Crystal & Space group & Case & Method & Remark & Result & measured \\
\hline
Mg$_{2}$La$_{2}$Pd & I4/mmm, no. 139 & (001) in-plane biaxial strain of -1.5% & r²SCAN & without LO-TO splitting & highest Γ-point phonon frequency 225 cm^-1 & - \\
MnCo2Ge & Fm-3m & at 10 GPa & r²SCAN & - & net spin moment 1.25 Bohr magnetons per atom & MnCo2Ge (Fm-3m) at ambient pressure: saturation moment per atom 1.232 μB \\
Ca$_{2}$BiSb$_{2}$ & Immm, no. 71 & under biaxial strain of +2.4% in the (100) plane, other dimensions fixed & GGA-PBEsol & without LO-TO splitting & highest Γ-point phonon frequency 169 cm^-1 & - \\
TiZrC & R$\bar{3}$m, no. 166 & - & HISS & - & electronic density of states near the Fermi level (within about 0.2 eV) 0.430 states/eV per atom & - \\
MgScSi2 & P4/mmm & - & r²SCAN & - & mean atomic volume 17.0 Å^3/atom & - \\
MgAl$_{2}$TiO$_{6}$ & R3, no. 146 & -3.6% uniaxial deformation along [0001] & GGA-PBEsol & - & wavenumber of the lowest-lying optical phonon at the Brillouin zone centre (negative if imaginary) 253.3 cm^-1 & - \\
ordered Sc$_{0.2}$Al$_{0.8}$N & I4/m, no. 87 & - & HSE & - & calculated band gap E$_{g}$ 3.56 eV & Sc0.2Al0.8N (alloy, P63mc): band gap 5.0 eV (film, absorption edge from spectroscopic ellipsometry) \\
CsRb$_{3}$Pb$_{4}$I$_{12}$ & Pm, no. 6 & - & HSE & - & calculated band gap E$_{g}$ 3.13 eV & - \\
Al2BAs3 & P3m1 & - & PBEsol on HSE06 bands + SOC & - & directionally averaged electron mobility at 300 K 1594 cm²/(V s); μ$_{e}$ in the basal plane at 300 K 2049 cm²/(V s); electron mobility parallel to c at 300 K 683.0 cm²/(V s); electron mobility at 300 K averaged over directions in the strained plane 2049 cm²/(V s); μ$_{n}$ (300 K, normal to strain plane) 683.0 cm²/(V s); 300 K hole mobility μ$_{p}$, avg. over crystal directions 449.9 cm²/(V s) & - \\
TaMn$_{4}$Ru & F$\bar{4}$3m, no. 216 & under biaxial strain of +2% in the (111) plane, other dimensions fixed & r²SCAN & - & electronic density of states near the Fermi level (within about 0.2 eV) 0.912 states/eV per atom; E$_{strained}$ − E$_{unstrained}$ 19.67 meV atom⁻¹; mean biaxial stress (tension positive) 12.34 GPa & - \\
Fe$_{4}$HfSi$_{3}$ & P4/mmm, no. 123 & (001) in-plane biaxial strain of -2% & r²SCAN & - & length of lattice vector a 3.910 Å; length of lattice vector c 5.805 Å; mass density 9.094 g/cm3; ⟨d$_{NN}$⟩ 2.401 Å; shortest Fe nearest-neighbour distance 2.365 Å; longest Fe–X distance (X = first-shell neighbor) 3.144 Å & - \\
Ba$_{2}$YTaO$_{6}$ & C2/m, no. 12 & - & HSE & - & mass density 7.090 g/cm3; ⟨d$_{NN}$⟩ 2.174 Å; length of lattice vector a 10.32 Å; lattice parameter b 5.961 Å; length of lattice vector c 5.978 Å; interaxial angle β in the conventional cell 125.3 degrees & - \\
LaYO$_{3}$ & P$\bar{3}$m1, no. 164 & at 7.5 gigapascals & r²SCAN & - & mean atomic volume 14.2 Å^3/atom & - \\
CsRbThGeS$_{4}$ & P2/m, no. 10 & - & GGA-PBEsol & - & mean atomic volume 28.3 Å^3/atom & - \\
Ag$_{2}$CaCl$_{4}$ & C2/m, no. 12 & - & MACE-MPA-0 (machine-learned potential) & - & compression modulus 17 GPa & - \\
NbNi2Al & P63/mmc & - & r²SCAN & doubtful & phonon-limited in-plane resistivity ρ$_{ab}$ at 300 K 64.76 μΩ-cm; c-axis electron-phonon resistivity at 300 K 82.75 μΩ-cm; λ 0.518; electronic MFP λ$_{e}$ (T = 300 K) 8.580 nm & NbNi2Al (Fm-3m): electron–phonon coupling constant 0.514 (by McMillan's formula, quoted from da Rocha 1999) \\
Mn$_{3}$Pt$_{2}$ & P4/mmm, no. 123 & - & GGA-PBEsol & not the ground state; doubtful & mean atomic volume 13.6 Å^3/atom & - \\
CoPt$_{5}$Ni$_{2}$ & I4/mmm, no. 139 & - & GGA-PBEsol & - & electronic density of states near the Fermi level (within about 0.4 eV) 1.346 states/eV per atom; spin polarization near the Fermi level -46.50 %; isotropic shear modulus μ (Hill approximation) 109.4 GPa; VRH-averaged elastic modulus E 288.1 GPa; highest Gamma-point phonon wavenumber of the calculated cell 243.5 cm^-1; maximum atom-resolved spin moment 2.060 Bohr magnetons & - \\
TaVPt$_{6}$ & Cmmm, no. 65 & - & r²SCAN & without LO-TO splitting & highest Γ-point phonon frequency 196 cm^-1 & - \\
CoPt$_{7}$ & Fm$\bar{3}$m, no. 225 & - & LDA (VWN) & - & maximum atom-resolved spin moment 2.046 Bohr magnetons & - \\
La3YO6 & Cm & - & r²SCAN & - & mass density 6.355 g/cm3; ⟨d$_{NN}$⟩ 2.343 Å; length of lattice vector a 13.79 Å; lattice parameter b 3.888 Å; length of lattice vector c 6.684 Å; interaxial angle β in the conventional cell 118.7 degrees & - \\
Sr$_{2}$Zn$_{3}$ & Immm, no. 71 & - & HSE & doubtful: it includes the strain energy of another functional's geometry & E$_{form}$ -0.17 eV/atom & - \\
Ta$_{2}$WTi & Fm$\bar{3}$m, no. 225 & using the Ta$_{2}$WRu cell parameters & OFR2 & doubtful & average Fermi velocity 4.849 10⁵ m/s & - \\
NbTaSi$_{2}$C$_{4}$ & P3m1, no. 156 & - & PET-OMAD-S (machine-learned potential) & - & mean atomic volume 12.2 Å^3/atom & - \\